{"formula": "ε-Cu₃Sn", "sg": "Pmmn, orthorhombic", "case": "under biaxial strain of +2.4% in the (001) plane", "xc": "PBEsol", "V/N [A^3/atom]": 14.1, "expt.": "unstrained Cu3Sn (Pmmn): volume = 14.05 Å³/atom (diffraction)"}
{"formula": "Ta₂HfC₃", "sg": "Immm, orthorhombic", "xc": "LDA", "remark": "doubtful: it includes the strain energy of another functional's geometry", "formation energy [eV per atom]": -0.81}
{"formula": "ordered Zr₀.₂₅Ti₀.₇₅S₂", "case": "sheet", "xc": "PBEsol", "electron affinity [eV]": 5.77}
{"formula": "TaWS2Se2", "sg": "P3m1", "case": "-1.6% biaxial strain in the (0001) plane", "xc": "PBE+D3(BJ)", "V/N [A^3/atom]": 18.8}
{"formula": "2H-tungsten telluride", "sg": "P6₃/mmc, hexagonal", "xc": "LDA+SOC", "elastic modulus C33 [GPa]": 52.94, "elastic modulus C44 [GPa]": 26.70, "Poisson's ratio (Hill)": 0.166}
{"formula": "ordered LiTa₀.₅Nb₀.₅O₃", "sg": "R-3, rhombohedral", "case": "under biaxial strain of +4.5% in the (0001) plane", "xc": "SevenNet-l3i5 (machine-learned potential)", "V/N [A^3/atom]": 11.7}
{"formula": "titanium mononitride", "xc": "revPBE", "remark": "without LO-TO splitting", "top zone-centre optical mode [cm^-1]": 494}
{"formula": "ordered Ni₂In₁.₅Al₁.₅", "sg": "P2/m, monoclinic", "case": "ε_[100] = -2.4%, uniaxial", "xc": "PW91", "computed electronic band gap [eV]": 0.00}